Q: What does DFT-HSE06 give for BaAgCuAs2 (I-4m2) (on the lattice of BaMgCuAs2) (remark: doubtful: it relaxed to a cell whose proportions differ from the given one's by over 8%)?
A: The D(E) averaged from about 0.2 eV below to about 0.2 eV above EF is 0.398 states/eV per atom.

Task: estimate the rSCAN result for Mo2InSn3 (Fmm2) (remark: doubtful: it includes the strain energy of another functional's geometry).
Answer: ΔHf 0.11 eV atom⁻¹

Task: estimate the GW (G0W0 from r²SCAN) result for K2NiF4-type Ba2ZrO4 (-3% biaxial strain in the (001) plane).
Answer: calculated band gap 4.76 eV

Q: What does DFT (LDA) give for NaLiCdI4 (P2/m) (remark: doubtful)?
A: The mh* (harmonic average over directions) is 0.950 m₀.

Q: What does DFT-PBEsol give for MgSiN2 (P3m1) (remark: without LO-TO splitting)?
A: The highest optical phonon frequency at Γ is 1039 cm⁻¹.
In the lab, MgSiN2 (wurtzite-derived orthorhombic, Pna21) shows a highest zone-centre phonon of 1026 cm⁻¹ (powder, Raman).

Task: estimate the evGW0@r²SCAN result for YCd2PO6 (R-3).
Answer: calculated minimum direct energy gap 3.946 eV

Q: What does DSH give for Na3VS3Se (R3m)?
A: The calculated minimum direct energy gap is 5.701 eV.

Task: estimate the DFT-r2SCAN result for ZrNb2Si2C5 (P3m1).
Answer: atomic volume 13.1 Å3/atom

Task: estimate the HSE06+BSE result for Ag3TaSSe3 (R3m) (-1.5% biaxial strain in the (0001) plane).
Answer: binding energy Eb of the lowest-energy direct exciton 0.614 eV and lowest bright exciton energy 2.521 eV

Task: estimate the DD-r²SCANH+SOC result for Lu4SiGe3O14 (R-3m).
Answer: calculated band gap 6.76 eV

Task: estimate the DFT-r2SCAN result for CaRuPb2O6 (R-3).
Answer: frequency of the lowest Γ-point optical mode (negative values denote imaginary frequencies) 68.43 cm⁻¹

Task: estimate the DFT-r2SCAN result for Li2HgSiTe4 (I-42m) (remark: without LO-TO splitting).
Answer: highest optical phonon frequency at Γ 374 cm⁻¹